When YGe2SbTe5 (P3m1, #156) is calculated with PET-OMat-S (machine-learned potential) (remark: doubtful: it includes the strain energy of another functional's geometry), the ΔH_f is -0.46 eV per atom. We ran r2SCAN on K2In2IClBr2 (P4mm) (remark: without LO-TO splitting) and found that its ω_max(Γ) is 121 cm-1. We ran r2SCAN on BaBe2V2O8 (P-3m1, #164) and found that its magnetization M is 0.00 μ_B/atom. When CdCl2 (R-3m) is calculated with rVV10, the G_H is 11.02 GPa, the Hill-averaged Young's modulus is 28.83 GPa, the second-order elastic constant C11 is 56.26 GPa, the second-order elastic constant C12 is 23.05 GPa and the second-order elastic constant C13 is 14.19 GPa. When ordered Hf0.5Zr0.5O2 (C2/m, #12) (C2/m chemical order, 75% hetero-pairs) is calculated with WC (remark: doubtful: it includes the strain energy of another functional's geometry), the configurational energy relative to the ordered C2/m structure containing 25% unlike pairs is 0.447 meV per atom. We ran PBE on Ca2ZnN2 (I4/mmm, #139) (+2.4% uniaxial strain parallel to [110]) and found that its cell volume per atom is 16.5 Å³ per atom. Measurements on unstrained Ca2ZnN2 (I4/mmm) find a volume of 16.26 Å³/atom (diffraction). We ran MS2 on ordered Sn0.5Ge0.5O2 (Cmmm, #65) and found that its theoretical direct band gap is 0.949 eV. When ordered Mg0.5Zn0.5Se (P3m1, #156) is calculated with HSE06@PBE, the theoretical band gap is 2.69 eV.